With LAK, we obtain for the (001) surface of SnS2 in Fd-3m (10.4 Å film) an ionisation energy of 6.3 eV. Experimentally, SnS2 (2H polytype, hexagonal layered, P-3m1) has an ionisation energy of 6.44 eV (single crystal, (001) face, 300 K, XPS valence band and secondary electron cut-off).